Computed values

r2SCAN predicts that Co2Si [P63/mmc, #194] (P = 6 GPa) has a volume of 10 Å³ per atom. In the lab, Co2Si (Pnma) at ambient pressure shows a volume of 10.89 Å³/atom (diffraction).
HSE06 gives 3C-BaRuO3 (remark: doubtful) a largest spin moment on one atom of 1.103 μB.
LDA predicts that VS2 [Pbcn, #60] has a density of states within about 0.4 eV of the Fermi level of 0.644 states/eV per atom.
MACE-MPA-0 (machine-learned potential) gives LaYO3 [P3m1, #156] (under uniaxial strain of -2.25% in the [1-100] direction) an energy relative to the unstrained cell of -0.018 meV/atom and a uniaxial stress, positive in tension of -0.527 GPa.
LDA gives Si2GeSn [Cm, #8] (under uniaxial strain of -3.6% in the [100] direction) a volume of 23 Å³ per atom.
PBE gives CdNiO2 [R-3m] (on the lattice of MgNiO2) a magnetic moment of 0.5 μB per atom.
HSE06 gives a sheet of GeSSe (remark: doubtful: the step to a band edge, which was taken from another method's bands, may not hold here) an ionization energy of 6.2 eV.
r2SCAN predicts that NaMgAs [P4/nmm, #129] has a bulk modulus of 37 GPa.
PBEsol gives MnFe3 [Pm-3m, #221] (remark: doubtful) an elastic constant C44 of 250.8 GPa, a Poisson's ratio (Hill average) of 0.272, a longitudinal speed of sound in a polycrystal of 7.681 km/s, a transverse speed of sound in a polycrystal of 4.301 km/s and an elastic Debye temperature of 662.3 K.
PBEsol gives Ti3PtSi4 [Pm, #6] (under uniaxial strain of +1% in the [001] direction) a longest distance from Ti to its first shell of neighbours of 2.757 Å.
MACE-MPA-0 (machine-learned potential) predicts that BaNbO2S [P4/mmm, #123] has a volume of 17 Å³ per atom.
PBE predicts that HgTe [F-43m, #216] has a volume of 37 Å³ per atom. Experimentally, it has a volume of 33.50 Å³/atom (diffraction).